| Compound | Symmetry | Case | Theory | Remark | Result | lab value |
|---|---|---|---|---|---|---|
| zincite (ZnO) | - | -1.2% axial strain in the [0001] direction | DFT-PBE | - | unit cell dimension a 3.300 Å; cell length c 5.242 Å; calculated density 5.468 g cm⁻³; mean nearest-neighbour distance 2.001 Å; d_min(O–first shell) 2.001 Å; maximum first-shell bond length around oxygen 2.008 Å | unstrained ZnO (P63mc): a = 3.25, c = 5.21 Å; unstrained ZnO (hexagonal, P63mc): density = 5606 kg/m³, or 5.606 g/cm³ (293 K) |
| GaAl3O6 | R3 | -0.75% biaxial strain in the (11-20) plane | DFT-PBEsol | - | perpendicular strain ε⊥ along the (11-20) normal 0.483 % | - |
| BaAg2O2 | P-3m1 | - | SevenNet-l3i5 (machine-learned potential) | - | bulk modulus K 73 GPa | - |
| TaMo3S8 | Imm2 | +1% uniaxial strain along [001] | GFN1-xTB (tight binding) | - | density of states N(E) averaged over approximately EF ± 0.4 eV 0.296 states/eV per atom; energy relative to the unstrained structure 0.766 meV per atom; tension-positive uniaxial stress 1.398 GPa | - |
| Mo3WS4Se4 | - | ultrathin sheet | DFT-PBE | doubtful: it includes the strain energy of another functional's geometry | formation energy -0.74 eV per atom | - |
| Fe3Ni2 | Fmmm | +1% (001) biaxial strain | rSCAN | - | magnetic moment 1.87 μB/atom | unstrained Fe0.6Ni0.4 (alloy, Fm-3m): saturation moment per atom = 1.82 μB |
| TiCoPtAl | Pmmm | - | LAK | - | magnetic moment 0.32 μB/atom | - |
| PtAgCuAl | F-43m | - | DFT-PBEsol | - | formation energy -0.31 eV per atom | - |
| rock-salt ZrS | Fm-3m | - | DFT-PBEsol | doubtful | density of states N(E) averaged over approximately EF ± 0.2 eV 0.675 states/eV per atom; Fermi velocity averaged over the Fermi surface 8.029 10⁵ m/s | - |
| Tl9Sb2AsS9 | P3m1 | - | PET-OMAD-S (machine-learned potential) | - | cell volume per atom 26.3 Å^3/atom | - |
| zinc-blende SiC | - | +3% biaxial strain parallel to (110), zero out-of-plane strain | Vashishta (force field) | - | energy relative to the unstrained structure 28.33 meV per atom; ⟨σ∥⟩ (tension positive) 13.46 GPa | - |
| CuAlSn2O6 | Pmm2 | - | MACE-MPA-0 (machine-learned potential) | - | formation energy -1.55 eV per atom | - |
| InGaSeTe | R3m | - | PBE+D3(BJ) | - | formation energy -0.39 eV per atom | - |
| Nb5CN4 | R-3m | - | PET-MAD-S 1.6 (machine-learned potential) | - | Voigt–Reuss–Hill shear modulus 89.18 GPa; E_VRH 241.2 GPa; elastic stiffness c11 386.4 GPa; elastic stiffness c12 195.3 GPa; elastic stiffness c13 235.3 GPa; elastic stiffness c33 342.7 GPa | - |
| ScSbSeTe2 | - | ultrathin sheet | DFT-r2SCAN | doubtful | electron affinity χ 4.86 eV | - |
| YInN2 | P4/nmm | +1.5% biaxial strain parallel to (001), zero out-of-plane strain | DFT-PBEsol | - | calculated VBM–CBM gap 0.59 eV | - |
| VNbN2 | P-6m2 | +1% biaxial strain in the (11-20) plane | DFT-PBE | - | cell volume per atom 9.9 Å^3/atom | - |
| CrFeB8 | P2/m | +3% axial strain in the [100] direction | DFT-PBEsol | - | density of states N(E) averaged over approximately EF ± 0.2 eV 0.256 states/eV per atom; energy relative to the unstrained structure 9.325 meV per atom; tension-positive uniaxial stress 13.50 GPa | - |
| In6P5As | Cm | - | GFN1-xTB (tight binding) | - | Debye temperature from elastic wave velocities 249.2 K | - |
| NbW3Se8 | Imm2 | -4.5% strain along the [001] axis, no transverse cell relaxation | GFN1-xTB (tight binding) | - | density of states N(E) averaged over approximately EF ± 0.4 eV 0.325 states/eV per atom; energy relative to the unstrained structure 19.80 meV per atom; tension-positive uniaxial stress -7.672 GPa | - |
| PbSi2N4 | P21/m | - | GLLB-SC | - | electron effective mass 0.41 mₑ | - |
| La5V2Ru3 | I213 | - | DFT-PBE | - | cell volume per atom 25.0 Å^3/atom | - |
| In2Ga3N5 | R3m | - | DFT (LDA) | doubtful: it includes the strain energy of another functional's geometry | formation energy -0.48 eV per atom | - |
| GeGaSbTe4 | - | ultrathin sheet, in-plane εxx = εyy = +1.2% | DFT-PBE | - | energy relative to the unstrained structure 1.890 meV per atom; average in-plane stress σ2D (+ tensile, − compressive) 1.200 N/m | - |
| InGaPAs | I212121 | -1.5% uniaxial strain along [010], other dimensions held | DFT-PBEsol | - | electron effective mass 0.04 mₑ | - |
| KWN2F | P4/mmm | - | PET-MAD-S 1.6 (machine-learned potential) | - | Voigt–Reuss–Hill shear modulus 110.4 GPa; E_VRH 268.4 GPa; elastic stiffness c11 505.0 GPa; elastic stiffness c12 73.45 GPa; elastic stiffness c13 32.89 GPa; elastic stiffness c33 233.0 GPa | - |
| LaSb5O12 | R-3m | +1% (0001) biaxial strain | PET-OMat-S (machine-learned potential) | - | energy relative to the unstrained structure 2.068 meV per atom; ⟨σ∥⟩ (tension positive) 2.228 GPa | - |
| PdNiGe2 | Pmn21 | +0.5% axial strain in the [100] direction | DFT-PBE | - | density of states N(E) averaged over approximately EF ± 0.2 eV 0.290 states/eV per atom; energy relative to the unstrained structure 0.024 meV per atom; tension-positive uniaxial stress 0.257 GPa | - |
| LiZr4N4Cl4 | R-3m | -1.5% biaxial strain in the (0001) plane | PBE+D3(BJ) | - | perpendicular strain ε⊥ along the (0001) normal 1.047 % | - |
| GaAlP2 | Ima2 | - | DFT-PBEsol | - | cell volume per atom 20.3 Å^3/atom | - |
| BiSbSe3 | Cc | +2% biaxial strain in the (100) plane, other dimensions held | DFT-PBE | - | mean nearest-neighbour distance 2.712 Å; d_min(Sb–first shell) 2.672 Å; maximum first-shell bond length around antimony 2.739 Å | - |
| CuSe | Fm-3m | - | DFT-PBEsol | - | formation energy -0.09 eV per atom | CuSe (P63/mmc): formation enthalpy = -39.6 kJ/mol, or -0.205 eV per atom (at 298 K, by calorimetry) |